MACE-MPA-0 (machine-learned potential) run on Cd2SSe [P3m1], (0001) in-plane biaxial strain of -1.5% finished: volume = 27.7 Å³/atom
DFT-PBE run on HfTi2CN2 [Immm], under 16 GPa finished: volume = 10.0 Å³/atom
PET-OMAD-S+D3(BJ) (machine-learned potential) run on 3R-WS2 [R3m], -4.5% biaxial strain in the (0001) plane finished: volume = 15.3 Å³/atom; vs observed: unstrained WS2 (R3m): volume = 17.74 Å³/atom (diffraction)
DFT-PBE run on IrCoMo6 [Pm-3], (111) in-plane biaxial strain of -0.75% finished: volume = 15.0 Å³/atom
PBE+D3(BJ) run on Sn2ZrHfS8 [Pm] finished: volume = 22.3 Å³/atom
MACE-MPA-0 (machine-learned potential) run on MoTi [Cmmm] finished: volume = 16.0 Å³/atom
DFT (r2SCAN) run on Ti5PbBa4O15 [P4/mmm], -1.5% [110] uniaxial strain finished: volume = 12.6 Å³/atom
Stillinger-Weber (force field) run on HgZnS2 [P3m1], +2% biaxial strain in the (11-20) plane finished: volume = 22.8 Å³/atom
DFT-PBE run on Cu5CoSn2 [Pmm2], at 10 GPa finished: volume = 13.2 Å³/atom
DFT (r2SCAN) run on ZnGeTi2O6 [R3], (0001) in-plane biaxial strain of -2% finished: volume = 11.0 Å³/atom
PET-OMAD-S (machine-learned potential) run on Ga2BAs3 [P3m1] finished: volume = 19.6 Å³/atom
DFT-PBE run on Y2ScLaO6 [R3] finished: volume = 14.7 Å³/atom
DFT-PBEsol run on MoLu2N2O2 [P-6m2] finished: volume = 12.9 Å³/atom
DFT-PBEsol run on HfSiC2 [Cm] finished: volume = 13.1 Å³/atom
DFT (LDA) run on BiAg2PO6 [R3] finished: volume = 12.1 Å³/atom
PBE+D3(BJ) run on Ga2SeS [P-6m2] finished: volume = 23.0 Å³/atom